First-principles data

Mo1 S6 Se2 Sn1 Ta2 [Pm], 1/1 superlattice by r²SCAN+rVV10 -> ΔE$_{f}$ -0.81 eV per atom
Hf1 Ir2 Ti1 [P4/mmm], 1/1 superlattice by SevenNet-l3i5 (machine-learned potential) -> ΔE$_{f}$ -0.89 eV per atom
Hf2 O1 [P-3m1] by DFT-r2SCAN -> ΔE$_{f}$ -1.92 eV per atom
ceria (CeO2) [Fm-3m] by RPA@r²SCAN -> ΔE$_{f}$ -3.70 eV per atom [experiment: formation enthalpy = -1088.7 kJ/mol, or -3.7612 eV/atom (298 K)]
P2 Ru2 S1 Se1 [P-1], 4/4 superlattice by DFT-HSE06 -> ΔE$_{f}$ -0.70 eV per atom
full-Heusler Co$_{2}$MnSi by DFT (LDA) (remark: doubtful: it includes the strain energy of another functional's geometry) -> ΔE$_{f}$ -0.40 eV per atom [experiment: formation enthalpy = -169 kJ/mol, or -0.439 eV per atom (at 298 K, by direct synthesis calorimetry)]
K2 Na2 Po1 Te1 [P4mm], 1/1 superlattice by PET-MAD-S 1.6 (machine-learned potential) -> ΔE$_{f}$ -1.16 eV per atom
Ba2 O6 Pb1 Sn1 [P4/mmm], 1/1 superlattice by DFT-PBEsol -> ΔE$_{f}$ -2.02 eV per atom
VMoNi4 [Pmmm], 1 + 1 superlattice by PET-OMat-S (machine-learned potential) -> ΔE$_{f}$ -0.16 eV per atom
Cd2 Fe1 Ni1 Zn4 [P4/mmm] by DFT-r2SCAN (remark: doubtful: it includes the strain energy of another functional's geometry) -> ΔE$_{f}$ 0.08 eV per atom
Ca1 Ge1 Ni1 Pd1 Si1 [Pma2], 2/2 superlattice by DFT-PBEsol -> ΔE$_{f}$ -0.70 eV per atom
titanium orthosilicate [I4$_{1}$md] by rSCAN (remark: doubtful: it includes the strain energy of another functional's geometry) -> ΔE$_{f}$ -3.06 eV per atom
Ag1 Au1 In4 [P4/mbm], 2/2 superlattice by vdW-DF-cx (remark: doubtful: it includes the strain energy of another functional's geometry) -> ΔE$_{f}$ -0.10 eV per atom
Ag1 Au1 Fr1 K1 Te2 [P3m1], 1/1 superlattice by DFT-r2SCAN -> ΔE$_{f}$ -0.76 eV per atom
As2 Fe3 Ti2 [R3m] by DFT-PBEsol -> ΔE$_{f}$ -0.63 eV per atom
Ir1 P1 Ta1 [Pnma] by DFT-r2SCAN -> ΔE$_{f}$ -0.69 eV per atom
Pt1 Si2 Ti1 [Cmcm] by DFT-PBEsol -> ΔE$_{f}$ -0.71 eV per atom
Se2 Sr1 Te1 [P-42$_{1}$m] by DFT-r2SCAN -> ΔE$_{f}$ -1.13 eV per atom
TaCoNiAl [F-43m], 1 + 1 superlattice by RPA@PBEsol (remark: doubtful: it includes the strain energy of another functional's geometry) -> ΔE$_{f}$ -0.36 eV per atom
Al1 B4 Ti1 [P6/mmm], 2/2 superlattice by DFT-PBEsol -> ΔE$_{f}$ -0.56 eV per atom
C2 Cu3 Ni3 [R32], 1/1 superlattice by r²SCAN+rVV10 (remark: doubtful: it includes the strain energy of another functional's geometry) -> ΔE$_{f}$ 0.28 eV per atom
Fe1 Mo1 V6 [Pm-3] by DFT (LDA) (remark: doubtful: it includes the strain energy of another functional's geometry) -> ΔE$_{f}$ -0.05 eV per atom
Na2 S1 Se1 Sr1 [P3m1], 3/3 superlattice by PET-OMat-S (machine-learned potential) -> ΔE$_{f}$ -1.47 eV per atom
C1 Hf3 N1 Zr3 [P312], 2/2 superlattice by DFT-r2SCAN -> ΔE$_{f}$ -0.79 eV per atom